DFT results

crystal; space group; experiment; functional; remark; calculated electronic band gap [eV]
KUSi2O7; P4/mbm; -; HSE06 hybrid DFT; -; 4.01
La₃Sb₂As; Immm; -; HSE06 hybrid DFT; -; 0.00
BaSrTe4; P4/nbm; -; HSE06 hybrid DFT; -; 1.00
TiO₂ (titanium(IV) oxide); Pnma; TiO2 (TiO2(B)): band gap 3.0 eV (n-type); HSE06 hybrid DFT; -; 3.80
C₂₄H₂₄FeN₆O₂Se₂; P-1; -; r²SCAN+rVV10; -; 0.77
Hg₂GeTe₄; I-4; band gap 0.4 eV (polycrystal, Goldsmid-Sharp estimate from the measured Seebeck maximum); HSE06 hybrid DFT; -; 0.79
Y₂CoCdC; P4/mmm; -; r2SCAN meta-GGA; -; 0.00
Ce₃Re₂N₆; I4/mmm; -; HSE06 hybrid DFT; -; 0.00
Sr₂PtSb₂; C2/m; -; HSE06 hybrid DFT; -; 0.00
KYTeS; R3m; -; HSE06 hybrid DFT; -; 1.99
Bi₂Mo₃O₁₂ (dibismuth trimolybdenum dodecaoxide); C2/c; Bi2Mo3O12 (P21/c): band gap 2.88 eV; r2SCAN meta-GGA; -; 2.96
orthorhombic perovskite praseodymium orthogallate; -; -; HSE06 hybrid DFT; 4f levels left out; 5.52
Na₂LiAlAs₂; Ibam; -; HSE06 hybrid DFT; -; 2.01
Ca₄MnO₅; I4/m; -; GW (G0W0 from r²SCAN); -; 4.88
Cu3AsO4; I-42m; -; HSE06 hybrid DFT; -; 0.43
ilmenite-type NiMnO3; R-3; NiMnO3 (rhombohedral, R-3): band gap 2.2 eV (nanostructure, UV-visible absorption); GW (G0W0 from r²SCAN); -; 2.42
Cu₂Ge₃O₈; C2/m; -; HSE06 hybrid DFT; -; 3.75
Na₄Np₃PuS₈; R-3m; -; HSE06 hybrid DFT; -; 1.33
HfPd₄Zn₂Sn; P4/mmm; -; r2SCAN meta-GGA; -; 0.00
AsClF₂; Ama2; -; HSE06 hybrid DFT; -; 5.59
RbBiMnI₆; P312; -; r²SCAN+U+rVV10; -; 2.95
CH₅NTeZn; Pbca; -; HSE06 hybrid DFT; -; 3.88
CaBiO2F; P21/m; -; HSE06 hybrid DFT; -; 3.51
KHf₄CN₄; R-3m; -; r2SCAN meta-GGA; -; 0.00